At the HSE06 hybrid DFT level, OsU3Cs2O12 (R-3m, no. 166) shows a theoretical smallest direct band-gap energy Eg,dir of 1.73 eV. According to HSE06 hybrid DFT, CaSnTe2 (P4/mmm) has a theoretical smallest direct band-gap energy Eg,dir of 0.50 eV, a theoretical Eg (with SOC) of 0.25 eV and a theoretical direct band gap with SOC of 0.25 eV. According to r²SCAN+U, AgNiScF6 (P-31c) has a theoretical smallest direct band-gap energy Eg,dir of 3.42 eV. At the HSE06 hybrid DFT level, CsMnBi (P4/nmm) shows a theoretical smallest direct band-gap energy Eg,dir of 1.27 eV. At the HSE06 hybrid DFT level, C13H9Cl2N5 (P-1, no. 2) shows a theoretical smallest direct band-gap energy Eg,dir of 4.21 eV and a theoretical Eg (with SOC) of 4.14 eV. At the HSE06 hybrid DFT level, Ag3P2O8 (P1, no. 1) shows a theoretical smallest direct band-gap energy Eg,dir of 1.58 eV. At the HSE06 hybrid DFT level, MgCu2F6 (Pnnm, no. 58) shows a theoretical smallest direct band-gap energy Eg,dir of 4.85 eV. At the HSE06 hybrid DFT level, Ca8SrAs6 (R-3, no. 148) shows a theoretical smallest direct band-gap energy Eg,dir of 2.25 eV and a theoretical Eg (with SOC) of 2.04 eV. According to r2SCAN meta-GGA, ordered Cd0.5Zn0.5S (R3m, no. 160) has a theoretical smallest direct band-gap energy Eg,dir of 1.82 eV. At the HSE06 hybrid DFT level, RhBaF5 (C2/c, no. 15) shows a theoretical smallest direct band-gap energy Eg,dir of 2.87 eV and a theoretical Eg (with SOC) of 2.83 eV. According to r²SCAN+rVV10, C4H12AuN (P4/nmm) has a theoretical smallest direct band-gap energy Eg,dir of 3.56 eV and a theoretical Eg (with SOC) of 3.39 eV. At the HSE06 hybrid DFT level, C12H4F4I2N2 (P-1, no. 2) shows a theoretical smallest direct band-gap energy Eg,dir of 3.28 eV, a theoretical Eg (with SOC) of 3.13 eV and a theoretical direct band gap with SOC of 3.20 eV. According to HSE06 hybrid DFT, Sr2YReO6 (P21/c) has a theoretical smallest direct band-gap energy Eg,dir of 1.43 eV. According to HSE06 hybrid DFT, BiAl2As (I-42d, no. 122) has a theoretical smallest direct band-gap energy Eg,dir of 1.40 eV, a theoretical Eg (with SOC) of 1.07 eV and a theoretical direct band gap with SOC of 1.07 eV. According to HSE06 hybrid DFT, MoO8P2 (Pnma, no. 62) has a theoretical smallest direct band-gap energy Eg,dir of 2.26 eV and a theoretical Eg (with SOC) of 2.26 eV. At the HSE06 hybrid DFT level, TiNiCa2O6 (R-3, no. 148) shows a theoretical smallest direct band-gap energy Eg,dir of 2.10 eV and a theoretical Eg (with SOC) of 2.06 eV. According to HSE06 hybrid DFT, C14H15N3O5S2 (P1) has a theoretical smallest direct band-gap energy Eg,dir of 2.92 eV and a theoretical Eg (with SOC) of 2.92 eV. According to r²SCAN+rVV10, C2H6N4S (P-1, no. 2) has a theoretical smallest direct band-gap energy Eg,dir of 4.79 eV. In the lab, SiO2 (P42/mnm) shows an optical gap of 8.75 eV (single crystal, 290 K, optical absorption threshold). At the GW (G0W0 from r²SCAN) level, moganite (silicon(IV) oxide) shows a theoretical smallest direct band-gap energy Eg,dir of 9.93 eV, a Z factor at the valence band edge of 0.82 and a quasi-particle pole strength at the conduction band bottom of 0.88. According to HSE06 hybrid DFT, Mg2SrCs3H9 (P-3m1, no. 164) has a theoretical smallest direct band-gap energy Eg,dir of 3.97 eV and a theoretical Eg (with SOC) of 3.91 eV. According to HSE06 hybrid DFT, Ag4BaBr6 (I-42m, no. 121) has a theoretical smallest direct band-gap energy Eg,dir of 3.06 eV and a theoretical Eg (with SOC) of 3.01 eV. According to HSE06 hybrid DFT, Co3O2F4 (P-1, no. 2) has a theoretical smallest direct band-gap energy Eg,dir of 1.55 eV. According to HSE06 hybrid DFT, RhAsSe (P213, no. 198) has a theoretical smallest direct band-gap energy Eg,dir of 1.95 eV and a theoretical Eg (with SOC) of 1.49 eV. At the HSE06 hybrid DFT level, Ag2NO3Cl (Pnma, no. 62) shows a theoretical smallest direct band-gap energy Eg,dir of 3.65 eV and a theoretical Eg (with SOC) of 3.22 eV. At the r2SCAN meta-GGA level, YBaF5 (C2/c, no. 15) shows a theoretical smallest direct band-gap energy Eg,dir of 8.16 eV. At the GW (G0W0 from r²SCAN) level, ordered Hf0.25Zr0.75S2 (R-3m, no. 166) shows a theoretical smallest direct band-gap energy Eg,dir of 1.97 eV, a Z factor at the valence band edge of 0.75, a quasi-particle pole strength at the conduction band bottom of 0.77, a theoretical Eg (with SOC) of 1.91 eV and a theoretical direct band gap with SOC of 1.94 eV. At the HSE06 hybrid DFT level, Ba2CdAmO6 (Fm-3m) shows a theoretical smallest direct band-gap energy Eg,dir of 2.41 eV. Experimentally, CdTl2Se4 (I-4) has a band gap of 0.84 eV (thiogallate type). At the HSE06 hybrid DFT level, CdTl2Se4 (I-4, no. 82) shows a theoretical smallest direct band-gap energy Eg,dir of 0.91 eV, a theoretical Eg (with SOC) of 0.76 eV and a theoretical direct band gap with SOC of 0.76 eV. At the HSE06 hybrid DFT level, C12H14MoO3Si (P-1) shows a theoretical smallest direct band-gap energy Eg,dir of 3.76 eV and a theoretical Eg (with SOC) of 3.71 eV. According to HSE06 hybrid DFT, Ba2CoPaO6 (Fm-3m) has a theoretical smallest direct band-gap energy Eg,dir of 4.40 eV and a theoretical Eg (with SOC) of 4.37 eV. According to HSE06 hybrid DFT, ReSr2LiN4 (P21/m, no. 11) has a theoretical smallest direct band-gap energy Eg,dir of 2.86 eV, a theoretical Eg (with SOC) of 2.87 eV and a theoretical direct band gap with SOC of 2.87 eV. According to HSE06 hybrid DFT, AgAlS2O8 (C2/m, no. 12) has a theoretical smallest direct band-gap energy Eg,dir of 5.85 eV and a theoretical Eg (with SOC) of 5.52 eV.